Task: estimate the r²SCAN result for tetragonal Cu2CdGeSe4 (+2% biaxial strain in the (001) plane).
Answer: lattice parameter a 5.892 Å, c 10.79 Å, calculated density 5.569 g/cm^3, average nearest-neighbor distance ⟨d_NN⟩ 2.450 Å, shortest Ge–neighbor distance in the first coordination shell 2.413 Å and maximum first-shell Ge–neighbour separation r_max 2.413 Å
In experiments on unstrained Cu2CdGeSe4 (α, stannite type, I-42m), a = 5.748, c = 11.053 Å and the density is 5.45 g/cm³.

Task: estimate the HSE result for BaSiF6 in Fm-3m, No. 225.
Answer: lattice parameter a 8.569 Å, calculated density 2.950 g/cm^3 and average nearest-neighbor distance ⟨d_NN⟩ 1.804 Å
Measurements on BaSiF6 (R-3m) find a density of 4.279 g/cm³ (288 K).

Task: estimate the r2SCAN+D3(BJ) result for NbRe2S4Se2 in P3m1, No. 156.
Answer: lattice parameter a 3.333 Å, c 18.75 Å, calculated density 6.918 g/cm^3 and average nearest-neighbor distance ⟨d_NN⟩ 2.453 Å

Q: What does rVV10 give for SiSe2 in C222_1, No. 20?
A: The lattice parameter a is 5.549 Å, the b lattice parameter is 11.54 Å, the c is 10.75 Å, the calculated density is 3.591 g/cm^3, the average nearest-neighbor distance ⟨d_NN⟩ is 2.320 Å and the shortest Si nearest-neighbor distance is 2.308 Å.
In the lab, SiSe2 (Ibam) shows a density of 3.65 g/cm³.

Q: What does GGA-PBEsol give for intermetallic Co2Sn3 in P-4c2, No. 116 (-2% biaxial strain in the (001) plane)?
A: The lattice parameter a is 5.908 Å, the c is 9.825 Å, the calculated density is 9.180 g/cm^3, the average nearest-neighbor distance ⟨d_NN⟩ is 2.508 Å, the shortest Co–neighbor distance in the first coordination shell is 2.501 Å and the maximum first-shell Co–neighbour separation r_max is 2.621 Å.

Q: What does r2SCAN+D3(BJ) give for C8H8O2Te2 in P-1 (at 3 GPa)?
A: The lattice parameter a is 3.518 Å, the b lattice parameter is 5.599 Å, the c is 10.09 Å, the calculated density is 3.321 g/cm^3, the average nearest-neighbor distance ⟨d_NN⟩ is 1.244 Å and the shortest O–neighbor distance in the first coordination shell is 1.253 Å.

Q: What does GGA-PBEsol give for LaCrC2 (lanthanum chromium carbide) in Amm2, No. 38 (spins 120° spiral)?
A: The lattice parameter a is 4.088 Å, the b lattice parameter is 4.628 Å, the c is 5.934 Å, the calculated density is 6.359 g/cm^3 and the average nearest-neighbor distance ⟨d_NN⟩ is 1.878 Å.

Q: What does r²SCAN give for intermetallic YCo in Cmcm, No. 63 (-1% uniaxial strain along [100])?
A: The lattice parameter a is 4.061 Å, the b lattice parameter is 10.23 Å, the c is 3.850 Å, the calculated density is 6.138 g/cm^3, the average nearest-neighbor distance ⟨d_NN⟩ is 2.536 Å and the shortest Y–neighbor distance in the first coordination shell is 2.861 Å.
Experiment gives YCo (Cmcm) a = 4.106, b = 10.358, c = 3.906 Å (single-crystal and powder diffraction, on the paper's own axes).

Q: What does r²SCAN give for PtPd3Ni2Si3 (platinum palladium nickel silicide) in Amm2, No. 38?
A: The lattice parameter a is 3.575 Å, the b lattice parameter is 10.55 Å, the c is 6.292 Å, the calculated density is 10.02 g/cm^3, the average nearest-neighbor distance ⟨d_NN⟩ is 2.360 Å and the shortest Pd–neighbor distance in the first coordination shell is 2.384 Å.

Task: estimate the GGA-PBEsol result for Zn2GeO4 in I-42d, No. 122.
Answer: lattice parameter a 7.126 Å, c 6.628 Å, calculated density 5.277 g/cm^3 and average nearest-neighbor distance ⟨d_NN⟩ 1.822 Å
In experiments on Zn2GeO4 (hexagonal, R-3), the density is 4.82 g/cm³.

Q: What does HSE give for Al2GeS in I-42d, No. 122?
A: The lattice parameter a is 5.564 Å, the c is 11.32 Å, the calculated density is 3.008 g/cm^3, the average nearest-neighbor distance ⟨d_NN⟩ is 2.423 Å, the shortest S–neighbor distance in the first coordination shell is 2.423 Å and the maximum first-shell S–neighbour separation r_max is 2.423 Å.

Q: What does HSE06+D3 give for C36H30O6 in P-1, No. 2?
A: The lattice parameter a is 5.030 Å, the b lattice parameter is 7.456 Å, the c is 19.69 Å, the calculated density is 1.357 g/cm^3 and the average nearest-neighbor distance ⟨d_NN⟩ is 1.173 Å.